Calculated properties

According to optB88-vdW, AlTaSe₄ (P-6m2) (at 1.5 GPa) has a cell volume per atom of 21.7 Å^3/atom.
According to PBE, HfNbN₂ (P-6m2) has a cell volume per atom of 11.2 Å^3/atom.
According to SevenNet-l3i5 (machine-learned potential), KBa₄Sb₃O (I4/mcm) (-0.75% biaxial strain in the (010) plane) has a cell volume per atom of 37.2 Å^3/atom.
According to PET-MAD-S 1.6 (machine-learned potential), V6CN5 (P2/m) (+2% biaxial strain in the (001) plane) has a cell volume per atom of 8.8 Å^3/atom.
According to PBEsol, zinc-blende indium(III) arsenide has a cell volume per atom of 28.3 Å^3/atom. Experiment gives it a volume of 27.79 Å³/atom (diffraction).
According to PBEsol, L12 PdCu₃ has a cell volume per atom of 12.2 Å^3/atom. In experiments on it, the volume is 12.56 Å³/atom (diffraction).
According to r2SCAN, PbSbAsO₆ (P312) has a cell volume per atom of 13.6 Å^3/atom.
At the PBE level, rock-salt hafnium monocarbide (Fm-3m) shows a cell volume per atom of 12.6 Å^3/atom.
At the PBE level, WReO6 (P4/mmm) (-3% biaxial strain in the (110) plane) shows a cell volume per atom of 13.4 Å^3/atom.
At the PET-OMAD-S+D3(BJ) (machine-learned potential) level, AlYO₃ (P3m1) (at 6 GPa) shows a cell volume per atom of 10.9 Å^3/atom. Experimentally, AlYO3 (P63/mmc) at ambient pressure has a volume of 12.34 Å³/atom (diffraction).
According to PET-MAD-S 1.6 (machine-learned potential), InGaO₃ (R3c) (-0.8% biaxial strain in the (0001) plane) has a cell volume per atom of 10.9 Å^3/atom. In the lab, unstrained InGaO3 (P63/mmc) shows a volume of 11.42 Å³/atom (diffraction).
According to PBEsol, Ge₅SiN₈ (Pm) (-0.5% uniaxial strain along [010]) has a cell volume per atom of 12.0 Å^3/atom.
According to MACE-MPA-0 (machine-learned potential), ZnCdAl₄O₈ (F-43m) has a cell volume per atom of 10.3 Å^3/atom.
According to r2SCAN, ZrSi₃O₈ (P3) has a cell volume per atom of 18.4 Å^3/atom.
At the PBE level, RuNiSi₄ (R-3m) (at 3 GPa) shows a cell volume per atom of 14.1 Å^3/atom.
At the PBEsol level, SnGeSi₂O₈ (Cmm2) (+1.6% biaxial strain in the (100) plane) shows a cell volume per atom of 9.5 Å^3/atom.
According to SCAN, cubic germanium monoselenide has a cell volume per atom of 22.2 Å^3/atom. When GeSe (Pnma) is measured, the volume is 22.91 Å³/atom (diffraction).
According to PBE, Sn₃SiO₈ (Cmmm) has a cell volume per atom of 11.3 Å^3/atom.
At the PBE level, fcc calcium metal (Fm-3m) (at 8 GPa) shows a cell volume per atom of 31.5 Å^3/atom. In experiments on Ca (Fm-3m) at ambient pressure, the volume is 43.93 Å³/atom (298 K, diffraction).
At the PBE level, IrCoSi2 (P21) shows a cell volume per atom of 12.3 Å^3/atom.
At the PBEsol level, Cs₂AgTaS₄ (Fddd) (+3% uniaxial strain along [100]) shows a cell volume per atom of 32.0 Å^3/atom. Experiment gives unstrained Cs2AgTaS4 (Fddd) a volume of 32.40 Å³/atom (diffraction).
At the PBE level, Li₂AgF₃ (C2/m) shows a cell volume per atom of 11.2 Å^3/atom.
At the SevenNet-0 (machine-learned potential) level, cubic LaFeO3 (Pm-3m) shows a cell volume per atom of 12.4 Å^3/atom. Experiment gives LaFeO3 (Pnma) a volume of 12.10 Å³/atom (50 K, diffraction).
At the PBE level, Mo₃Mn₅Ni₃Al (P3m1) shows a cell volume per atom of 12.3 Å^3/atom.